compound & symmetry & system & method & remark & result & measured \\
\hline
Mg-Ga compound MgGa3 & #221 & - & MVS & - & DOS within ~0.2 eV of EF 0.313 states/eV per atom & - \\
BaCaPBr & R-3m & - & PBEsol & - & B0 27 GPa & - \\
U-Ni-Ag-Sn compound U2NiAgSn2 & #187 & - & SOGGA11 & doubtful & formation energy per atom 0.15 eV/atom & - \\
Zr2TiSe3Te3 & #156 & - & r²SCAN+D3(BJ) & - & DOS within ~0.2 eV of EF 0.245 states/eV per atom & - \\
Mo-Co-Pt compound MoCo5Pt6 & #71 & external pressure of 6 GPa & SevenNet-l3i5 (machine-learned potential) & - & average volume per atom 13.5 Å^3/atom & - \\
Ge2SSe & Pmn21 & +0.8% biaxial strain in the (010) plane & r²SCAN+rVV10 & doubtful & direction-averaged hole mass mh (harmonic mean) 2.483 m₀ & - \\
Hf3ZrS6Se2 & #12 & - & TM & doubtful & average electron effective mass 0.64 m₀ & - \\
Ir-Ag-Cu compound Ir3AgCu4 & #8 & - & SevenNet-0 (machine-learned potential) & - & formation energy per atom 0.20 eV/atom & - \\
FeCo3B4 & Pm & - & PBEsol+DMFT & - & maximum long-time d-shell magnetic moment in the paramagnetic phase 0.551 Bohr magnetons; maximum equal-time d-shell moment 1.763 Bohr magnetons; mass enhancement m*/m 1.599 & - \\
hafnium titanium carbide HfTi2C2 & #156 & - & PBEsol & - & formation energy per atom -0.75 eV/atom & - \\
In4NAsBi2 & #156 & in the In4NAsSb2 lattice & PBEsol & - & calculated band gap 0.00 eV & - \\
Sc-Pd-Sn compound ScPdSn2 & #129 & - & r2SCAN & - & average volume per atom 21.1 Å^3/atom & - \\
C22H14 & P-1 & at 1 GPa & HSE06+D3 & - & longest center-to-vertex distance in the C coordination polyhedron 1.446 angstrom; ΔV/V0 -6.517 % & - \\
CO2 & R-3c & - & HSE06+D3 & - & a-axis lattice constant 10.08 angstrom; cell parameter along the c axis 12.41 angstrom; mass per unit volume 1.605 g cm⁻³; mean nearest-neighbour distance 1.162 angstrom; minimum first-shell coordination distance d_min of O 1.162 angstrom; longest center-to-vertex distance in the O coordination polyhedron 1.162 angstrom & CO2 (solid, Pa-3): density = 1.6 g/cm³ \\
calcium tantalum oxide Ca2TaO3 & #71 & external pressure of 16 GPa & revTPSS & - & DOS within ~0.2 eV of EF 0.343 states/eV per atom & - \\
Ag2ZnSiSe2Te2 & #5 & ε_[100] = +1%, uniaxial & r2SCAN & - & average electron effective mass 0.11 m₀ & - \\
Sc2SbS & #166 & in the Sc2BiS lattice & LDA & - & DOS within ~0.2 eV of EF 0.508 states/eV per atom; mean magnitude of the group velocity on the Fermi surface 4.477 10⁵ m/s & - \\
terbium gallium garnet (Tb3Ga5O12) & - & - & PBEsol & - & net magnetization 0.90 Bohr magnetons per atom & - \\
Ga3AlN4 & Cm & - & SevenNet-0+D3(BJ) (machine-learned potential) & - & average volume per atom 11.2 Å^3/atom & - \\
La-Ag-Ni compound La2Ag3Ni & #25 & - & r²SCAN+rVV10 & - & DOS within ~0.2 eV of EF 0.746 states/eV per atom & - \\
strontium calcium phosphide SrCaP4 & #5 & - & r2SCAN & - & a-axis lattice constant 6.776 angstrom; cell length b 5.496 angstrom; cell parameter along the c axis 7.564 angstrom; mass per unit volume 3.097 g cm⁻³; mean nearest-neighbour distance 2.437 angstrom; angle β between the conventional lattice vectors a and c 106.7 ° & - \\
C11H17NO3 & #1 & external pressure of 4 GPa & HSE06+BSE & - & binding energy Eb of the lowest-energy direct exciton 1.622 eV; optical gap (lowest bright exciton) 4.261 eV; 589 nm refractive index with excitonic contributions included 1.823 & - \\
WV2S2Se4 & P3m1 & +4.5% shear strain between [11-20] and [1-100] & LDA & - & net magnetization 0.18 Bohr magnetons per atom & - \\
Nb2SiC & #194 & - & OFR2 & - & calculated band gap 0.00 eV & - \\
V6RuPd & Pm-3 & - & LDA & - & DOS within ~0.2 eV of EF 0.900 states/eV per atom & - \\
beryllium tin lead arsenide Be2SnPbAs4 & #82 & external pressure of 1 GPa & PBEsol & - & average volume per atom 22.1 Å^3/atom & - \\
TaPb2 & P6222 & - & HSE06 & - & average volume per atom 22.7 Å^3/atom & - \\
Ce-Ga compound CeGa & #63 & biaxial ε∥ = +2%, (001) plane & PBEsol & - & a-axis lattice constant 4.375 angstrom; cell length b 11.25 angstrom; cell parameter along the c axis 4.013 angstrom; mass per unit volume 7.059 g cm⁻³; mean nearest-neighbour distance 2.829 angstrom; minimum first-shell coordination distance d_min of Ga 2.577 angstrom & CeGa (Cmcm): a = 4.473, b = 11.339, c = 4.201 Å (on the paper's own axes) \\
Pt3SeS3Te2 & #156 & P3m1 configuration, 67% heteroatomic pairs & HSE06+D3(BJ) & doubtful: it includes the strain energy of another functional's geometry & total energy minus that of the P3m1 configuration in which 33% of pairs are unlike -13.43 meV per atom & - \\
zircon-type LuVO4 & I41/amd & +1% uniaxial strain along [110] & r2SCAN & - & a-axis lattice constant 7.044 angstrom; cell parameter along the c axis 6.225 angstrom; mass per unit volume 6.235 g cm⁻³; mean nearest-neighbour distance 1.801 angstrom; minimum first-shell coordination distance d_min of V 1.711 angstrom; longest center-to-vertex distance in the V coordination polyhedron 1.711 angstrom & LuVO4 (zircon-type, I41/amd): density = 6.266 g/cm³ (single crystal, 296 K, X-ray density, single-crystal X-ray diffraction); unstrained LuVO4 (zircon type, I41/amd): a = 7.024, c = 6.232 Å \\
potassium magnesium arsenide KMg4As3 & #123 & - & GW (G₀W₀@HSE06) & - & calculated band gap 2.05 eV & - \\
hafnium platinum carbide Hf2Pt6C & #225 & - & LDA & doubtful: it includes the strain energy of another functional's geometry & formation energy per atom -0.44 eV/atom & - \\